PET-OMat-S (machine-learned potential) gives Mg$_5$S$_3$Se$_2$ (Cm, no. 8) a volume of 24.6 Å³/atom.

LDA predicts that BiSbSe2Te (R3m) (remark: without LO-TO splitting) has a maximum zone-center phonon frequency (no LO-TO splitting) of 178 cm⁻¹. Experimentally, it has a highest zone-centre phonon of 186.6 cm⁻¹ (5 K, polarised Raman scattering).

GGA-PBEsol predicts that Sr2CuO3 (Immm) (+1.5% biaxial strain in the (001) plane, other dimensions held) has an average nearest-neighbor distance of 2.127 Å, a min. Sr–1NN distance of 2.494 Å and a distance from strontium to the furthest atom in its first coordination sphere of 2.666 Å.

HSE06@PBE predicts that GaAl$_3$Se$_6$ (Cm, no. 8) has a calculated E$_{gap}$ of 1.66 eV.

PBE0@PBE gives B4N3P (Cm) a calculated E$_{gap}$ of 2.97 eV.

TPSS gives hexagonal La$_2$O$_3$ (-1.6% biaxial strain in the (0001) plane) (remark: doubtful) a hole effective mass m$_h$* harmonically averaged over directions of 1.404 m_0.

LDA predicts that PbSnAs$_2$ (R3m, no. 160) has a calculated E$_{gap}$ of 0.00 eV.

GGA-PBE predicts that cubic perovskite KTaO$_3$ has a D$_{calc}$ of 6.822 g/cm^3, an average nearest-neighbor distance of 2.180 Å, a cell length a of 4.026 Å and an average distance from the K site to its 8 nearest neighbors of 2.847 Å. As measured, it has a density of 7.015 g/cm³ (cubic, single crystal) and a = 3.989 Å (single crystal).

SevenNet-l3i5 (machine-learned potential) predicts that MnFePtNi (Pmmm) has a lowest optical-branch frequency at the BZ center (negative for an imaginary mode) of 69.65 cm⁻¹.

PET-MAD-S 1.6 (machine-learned potential) gives SbNbC$_2$ (P6$_3$mc, no. 186) (remark: doubtful: it relaxed to a cell whose proportions differ from the given one's by over 8%) a volume of 18.3 Å³/atom.

r²SCAN gives spinel MnIn$_2$O$_4$ a lowest optical-branch frequency at the BZ center (negative for an imaginary mode) of 84.13 cm⁻¹.

GGA-PBE gives V3InO6 (R3) (remark: doubtful: the gap is so narrow that the bands may be crossed or inverted) a calculated E$_{gap}$ of 0.05 eV.

GGA-PBE predicts that YSc (P-6m2, no. 187) (-2.4% biaxial strain in the (0001) plane) (remark: without LO-TO splitting) has a maximum zone-center phonon frequency (no LO-TO splitting) of 177 cm⁻¹.

r²SCAN gives YAgTe$_2$ (P-42$_1$m, no. 113) a volume of 29.9 Å³/atom.

PET-MAD-S 1.6 (machine-learned potential) gives NaBiS$_2$ (I4$_1$/amd, no. 141) (+2% biaxial strain in the (001) plane) a volume of 24.1 Å³/atom.

GW (G₀W₀@PBE) predicts that WSSe (R3m, no. 160) has a calculated min. direct gap of 2.265 eV. Experiment gives WSSe (alloy, P63/mmc) an optical gap of 1.77 eV (1 layer, micro-photoluminescence peak).